Calculations on monoclinic SrBa₂B₂O₆ (C2/m) with DFT-PBEsol yield a Debye characteristic temperature from elastic data of 353.4 K.
Calculations on a (112̄0)-oriented rhombohedral intermetallic RuPt surface (R3̄m) (thickness t = 4.1 Å) with PET-OMat-S (machine-learned potential) yield a surface energy per unit area of 2.32 J/m².
Calculations on a (110)-oriented orthorhombic intermetallic Pt₅In₂ surface (Cccm) (thickness t = 11.9 Å) with r2SCAN+SOC yield a workfunction of 4.85 eV.
With DFT-PBEsol, we obtain for a neutral Al-site vacancy (site 4 of 4) in rhombohedral intermetallic YZr₃Al₈ (R3m) (36 atoms per supercell) a density of states within about 0.4 eV of the Fermi energy of 0.533 states/eV per atom.
Calculations on a (100)-oriented surface of tetragonal hafnium zirconium tantalum silicide (HfZrTa₂Si₂) (I4mm) (thickness t = 9.5 Å) with DFT-PBEsol yield a workfunction of 4.12 eV.
With HSE12, we obtain for a (110)-oriented tetragonal intermetallic Y₅ScAl₄ surface (P4/mmm) (thickness t = 10.1 Å) a workfunction of 3.38 eV.
Calculations on the (10-10) surface of LuCuAl (P-62m) (18.1 Å film) with r2SCAN+SOC (remark: doubtful) yield a density of states within about 0.2 eV of the Fermi energy of 0.505 states/eV per atom.
With r2SCAN+SOC, we obtain for orthorhombic barium platinum silicide (Ba₂PtSi) (Amm2) a density of states within about 0.4 eV of the Fermi energy of 0.576 states/eV per atom.
Calculations on hexagonal intermetallic CaYRh₄Sn₂ (P6̄m2) with DFT-PBEsol yield a density of states within about 0.2 eV of the Fermi energy of 0.661 states/eV per atom, a polycrystalline shear modulus in the Voigt-Reuss-Hill approximation of 42.17 GPa, an isotropic Young's modulus in the Voigt–Reuss–Hill (VRH) scheme of 109.6 GPa, a single-crystal elastic constant C11 of 192.4 GPa, a single-crystal elastic constant C12 of 91.83 GPa and a single-crystal elastic constant C13 of 53.26 GPa.
With DFT (r2SCAN), we obtain for Zn substituting for Pd in tetragonal strontium palladium silver germanide (SrPdAgGe₂) (I4̄m2) (site fraction 1/5) a density of states within about 0.4 eV of the Fermi energy of 0.386 states/eV per atom.
Calculations on Ta substituting for Hf (next to 6 Te) in trigonal ZrHf₂SeTe₅ (P3m1) (site fraction 1/8) with HSE06+D3(BJ) (remark: doubtful: it includes the strain energy of another functional's geometry) yield a substitution energy E_sub of 1.99 eV.
Calculations on a (101̄0)-oriented surface of hexagonal barium nickel germanide (BaNi₂Ge) (P6₃/mmc) (thickness t = 3.6 Å) with DFT-PBEsol (remark: doubtful) yield a density of states within about 0.2 eV of the Fermi energy of 1.103 states/eV per atom.
Calculations on a neutral Nb antisite on the Pd site in tetragonal intermetallic Zr₂NbPd (P4/mmm) (32-atom cell, μi = μi(pure element)) with SOGGA (remark: doubtful: it includes the strain energy of another functional's geometry) yield a defect formation energy of 1.80 eV.
Calculations on LaAgZn2 (Fm-3m) with DFT-PBEsol yield a density of states within about 0.4 eV of the Fermi energy of 0.446 states/eV per atom.
With optB88-vdW, we obtain for Zn substituting for Mg (13-fold site) in monoclinic intermetallic Mg₄CuIn (C2/c) (site fraction 1/16) a density of states within about 0.4 eV of the Fermi energy of 0.368 states/eV per atom.
With vdW-DF3-opt2, we obtain for a (110)-oriented surface of tetragonal gallium niobium oxide (GaNbO₄) (I4₁md) (thickness t = 4.6 Å) (remark: doubtful: it includes the strain energy of another functional's geometry) a surface energy per unit area of 0.97 J/m².
Calculations on the (010) surface of K2AuAgO4 (Amm2) (8.6 Å film) with hybrid DFT (HSE06) yield an ionisation energy of 4.82 eV.
With DFT (r2SCAN), we obtain for a neutral Mn vacancy in MnCoPdNi (P42/mmc) (32-atom cell) a density of states within about 0.4 eV of the Fermi energy of 0.653 states/eV per atom, a spin polarization near EF of -51.20 %, a net spin magnetisation per cell of 48.96 μ_B and a maximum local spin moment of 3.776 μ_B.
Measurements on ScNbO4 (P2/c) find a band gap of 4.8 eV (monoclinic wolframite-type, powder, UV-vis diffuse reflectance). Calculations on wolframite-type ScNbO4 (P2/c) with r2SCAN+rVV10 yield a computed maximum bandgap in the neighbourhood of the Fermi energy of 4.000 eV and a computed highest occupied to lowest unoccupied eigenvalue gap of 4.000 eV.
With DFT (r2SCAN), we obtain for a (001)-oriented orthorhombic intermetallic Ru₅Ir₆Co surface (Immm) (thickness t = 11.3 Å) a workfunction of 5.23 eV.
With DFT-PBEsol, we obtain for tetragonal silver copper antimonide (AgCuSb) (P4/nmm) an E_form of 0.04 eV per atom.
Calculations on a slab model of the (112̄0) surface of AlZnPS (≈13-Å-thick layer with the outermost P substituted by As, indices in the ordered crystal's lattice basis) with DFT (r2SCAN) yield a CBM depth below vacuum of 3.85 eV.
Calculations on a neutral Sc antisite on the Zr site in hexagonal intermetallic Sc₃Zr₃FeBi₂ (P6̄2m) (27-atom cell, μi = μi(pure element)) with optB88-vdW (remark: doubtful: it includes the strain energy of another functional's geometry) yield a defect formation energy of -0.48 eV.
Calculations on rhombohedral InSbO₃ (R3̄) with rev-vdW-DF2 yield a V/N of 16.8 A^3/atom.
With r2SCAN+rVV10, we obtain for a neutral Ge-site vacancy (next to 3 Ge and 1 Si) in trigonal Ge₂Si (P3̄m1) (24 atoms per supercell) a net spin magnetisation per cell of 0.000 μ_B and a maximum local spin moment of 0.000 μ_B.
With r2SCAN+rVV10, we obtain for a neutral La-on-Cd antisite in CsLaCdTe3 (Cmcm) (36-atom cell, from the pure elements) (remark: doubtful: it includes the strain energy of another functional's geometry) a defect formation energy of -0.70 eV.
Calculations on a (100)-oriented surface of orthorhombic magnesium mercury sulfide (MgHgS₂) (Pna2₁) (thickness t = 3.5 Å) with hybrid DFT (HSE06) yield a surface energy per unit area of 0.27 J/m².
Calculations on a (112̄0)-oriented surface of hexagonal strontium copper germanide (SrCuGe) (P6₃/mmc) (thickness t = 6.2 Å) with hybrid DFT (HSE06) yield a workfunction of 3.11 eV.
With DFT (LDA), we obtain for orthorhombic intermetallic IrCo₆Ni₅ (Immm) a density of states within about 0.4 eV of the Fermi energy of 1.351 states/eV per atom, a spin polarization near EF of -46.51 % and a maximum local spin moment of 1.635 μ_B.
Calculations on NaRhF6 (Fm-3m) with SevenNet-l3i5 (machine-learned potential) yield an E_form of -1.82 eV per atom.
With r2SCAN+D4, we obtain for a neutral In-site vacancy (site 2 of 4) in monoclinic indium aluminum nitride (In₅Al₃N₈) (Pm) (32 atoms per supercell) a net spin magnetisation per cell of 3 μ_B and a maximum local spin moment of 0.628 μ_B.
Calculations on A15 Fe with DFT (r2SCAN) yield a unit-cell parameter a of 4.578 angstrom.